First-principles data

- PbAl2B2O7 [R32]: r2SCAN meta-GGA density ρ 3.858 g/cc, average nearest-neighbor distance 1.551 Å, a-axis length 4.933 Å, unit-cell parameter c 24.19 Å, mean distance between the lead site and the 6 closest atoms 2.591 Å
- trigonal NiMnP2 [#164]: DFT (PBEsol) density ρ 5.991 g/cc, average nearest-neighbor distance 2.290 Å, a-axis length 3.301 Å, unit-cell parameter c 5.156 Å, mean distance between the manganese site and the 6 closest atoms 2.324 Å
- tetragonal Al4CuAg [#123]: DFT (PBEsol) density ρ 4.444 g/cc, average nearest-neighbor distance 2.522 Å, a-axis length 4.096 Å, unit-cell parameter c 6.223 Å, mean distance between the silver site and the 10 closest atoms 2.744 Å
- tetragonal Ga5CoEr [#123]: DFT (PBE) density ρ 7.885 g/cc, average nearest-neighbor distance 2.620 Å, a-axis length 4.222 Å, unit-cell parameter c 6.792 Å, mean distance between the erbium site and the 12 closest atoms 2.979 Å; vs measured: a = 4.181, c = 6.756 Å (HoCoGa5 type)
- orthorhombic GeHf3O8 [#47]: DFT (PBEsol) density ρ 8.705 g/cc, average nearest-neighbor distance 2.009 Å, a-axis length 3.130 Å, lattice constant b 6.663 Å, unit-cell parameter c 6.733 Å, mean distance between the hafnium site and the 6 closest atoms 2.060 Å
- trigonal AsAlNSb [#156]: DFT (PBE) density ρ 4.651 g/cc, average nearest-neighbor distance 2.187 Å, a-axis length 4.055 Å, unit-cell parameter c 5.960 Å, mean distance between the arsenic site and the 3 closest atoms 2.352 Å
- hexagonal SnSi2 [#191]: DFT (PBEsol) density ρ 4.959 g/cc, average nearest-neighbor distance 2.638 Å, a-axis length 4.173 Å, unit-cell parameter c 3.883 Å, shortest interatomic distance involving Sn 3.094 Å
- rhombohedral Li2SbNbO6 [#146]: DFT (PBEsol) density ρ 5.168 g/cc, average nearest-neighbor distance 1.963 Å, a-axis length 5.137 Å, unit-cell parameter c 13.69 Å, mean distance between the antimony site and the 6 closest atoms 1.991 Å
- GeVCSn [P3m1]: rev-vdW-DF2 density ρ 5.894 g/cc, average nearest-neighbor distance 2.195 Å, a-axis length 3.139 Å, unit-cell parameter c 8.395 Å, mean distance between the vanadium site and the 3 closest atoms 1.918 Å
- trigonal NbWS2Se2 [#156]: PBE+D3(BJ) density ρ 7.213 g/cc, average nearest-neighbor distance 2.477 Å, a-axis length 3.284 Å, unit-cell parameter c 12.29 Å, mean distance between the tungsten site and the 6 closest atoms 2.484 Å
- hexagonal Cu2BeSiC2 [#187]: rev-vdW-DF2 density ρ 4.918 g/cc, average nearest-neighbor distance 1.966 Å, a-axis length 3.112 Å, unit-cell parameter c 7.577 Å, mean distance between the copper site and the 6 closest atoms 2.303 Å
- NbMoSe3Te [P3m1]: PBE+D3(BJ) density ρ 7.152 g/cc, average nearest-neighbor distance 2.592 Å, a-axis length 3.389 Å, unit-cell parameter c 12.92 Å, mean distance between the niobium site and the 6 closest atoms 2.669 Å
- cubic elemental selenium [#221]: PBE+D3(BJ) density ρ 6.050 g/cc, average nearest-neighbor distance 2.788 Å, a-axis length 2.788 Å, shortest interatomic distance involving Se 2.788 Å; vs measured: Se (phase not stated): density 4.79 g/cm³ (at STP)
- tetragonal Li6Se2ClI [#123]: DFT (PBE) density ρ 2.617 g/cc, average nearest-neighbor distance 2.614 Å, a-axis length 4.857 Å, unit-cell parameter c 9.735 Å, mean distance between the selenium site and the 6 closest atoms 2.432 Å
- tetragonal Zr3Hf2S10 [#139]: DFT (PBEsol) density ρ 5.378 g/cc, average nearest-neighbor distance 2.667 Å, a-axis length 4.363 Å, unit-cell parameter c 30.86 Å, mean distance between the sulfur site and the 4 closest atoms 2.672 Å
- trigonal SnInAu [#156]: DFT (PBE) density ρ 9.511 g/cc, average nearest-neighbor distance 2.848 Å, a-axis length 3.747 Å, unit-cell parameter c 6.181 Å, mean distance between the gold site and the 12 closest atoms 3.299 Å
- 2D layered caesium antimony iodide: DFT (PBE) density ρ 4.283 g/cc, average nearest-neighbor distance 3.267 Å, a-axis length 8.663 Å, unit-cell parameter c 10.64 Å, avg. 1NN shell distance (I site) 3.049 Å; vs measured: a = 8.435, c = 10.39 Å (diffraction)
- vacancy-ordered double perovskite rubidium hexachlorostannate(IV) [#225]: DFT (PBE) density ρ 2.930 g/cc, average nearest-neighbor distance 2.747 Å, a-axis length 10.44 Å, avg. 1NN shell distance (Cl site) 2.477 Å; vs measured: a = 10.137 Å (diffraction)
- trigonal Hg6S5Te [#156]: DFT (PBE) density ρ 7.220 g/cc, average nearest-neighbor distance 2.621 Å, a-axis length 4.318 Å, unit-cell parameter c 21.25 Å, mean distance between the mercury site and the 4 closest atoms 2.652 Å
- rhombohedral Ag5AuCl6 [#146]: DFT (PBE) density ρ 4.809 g/cc, average nearest-neighbor distance 2.558 Å, a-axis length 7.311 Å, unit-cell parameter c 21.24 Å, mean distance between the silver site and the 4 closest atoms 2.624 Å
- hexagonal manganese monoarsenide [#194], started as wurtzite: DFT (PBEsol) (remark: not the ground state) density ρ 5.699 g/cc, average nearest-neighbor distance 2.439 Å, a-axis length 4.225 Å, unit-cell parameter c 4.895 Å, shortest interatomic distance involving Mn 2.439 Å; vs measured: density 6.2 g/cm³ (hexagonal, X-ray diffraction), a = 3.724, c = 5.706 Å (α, NiAs type)
- trigonal In4TeSe2S [#156]: PBE+D3(BJ) density ρ 5.382 g/cc, average nearest-neighbor distance 2.680 Å, a-axis length 4.075 Å, unit-cell parameter c 16.67 Å, mean distance between the indium site and the 4 closest atoms 2.710 Å
- cubic Mg4Se3S [#215]: r2SCAN meta-GGA density ρ 3.012 g/cc, average nearest-neighbor distance 2.507 Å, a-axis length 5.866 Å, mean distance between the magnesium site and the 4 closest atoms 2.541 Å
- trigonal Zn4Cd4Te7Se [#156]: DFT (PBEsol) density ρ 5.776 g/cc, average nearest-neighbor distance 2.626 Å, a-axis length 8.779 Å, unit-cell parameter c 7.251 Å, mean distance between the zinc site and the 4 closest atoms 2.646 Å